First-principles data

[r²SCAN] Cr5Po2Te6 in P-3m1: formation energy per atom = -0.4 eV atom⁻¹
[r²SCAN] Al3C in R-3m, nonmagnetic calculation: cell volume per atom = 16 Å^3/atom
[r²SCAN] BaTa3Zn5 in P-3m1: maximum local magnetic moment = 0.05 μ_B, spontaneous magnetization = 0.00 T, magnitude of the spin polarization at the Fermi level = 0.00 %
[r2SCAN, with a whole hole] Ti2Co3RhIn2 in P4/nmm, element: Co, hole: whole (remark: may be 1 to 2 eV off in a magnet with no gap): Co K-edge energy at the first inflection point (full core hole) = 7716.4 eV, photon energy of the first Co K-edge NEXAFS peak (FCH) = 7731.6 eV, photon energy of the most intense Co 1s NEXAFS resonance with a full core hole = 7731.6 eV
[HSE] LiZrON in Cmcm: calculated band gap = 3.1 eV
[r²SCAN] PbSi6 in P-3m1: D_calc = 4.04 g/cc, energy relative to competing phases = 22 meV atom⁻¹, E_coh per atom = 4.38 eV atom⁻¹, density of states at the Fermi level = 0.10 per eV per atom
[r²SCAN] TiNb3Be2B6 in P6/mmm: cell volume per atom = 9 Å^3/atom
[r²SCAN] AlHf3N5 in P21/m: cell volume per atom = 12 Å^3/atom
[r2SCAN+rVV10] BiPtTiO6 in P2_12_12_1: calculated band gap = 0.1 eV
[r²SCAN] MnIr4Ga in P-6m2: total magnetic moment per atom = 0.0 μB per atom
[r²SCAN] TiGe2 in Cmcm: cell volume per atom = 16 Å^3/atom; vs measured: TiGe2 (Fddd): volume = 15.97 Å³/atom (diffraction)
[r²SCAN] Ti2Sn in P6_3/mmc, (10-10)-oriented surface: E_surf = 1.7 J m⁻²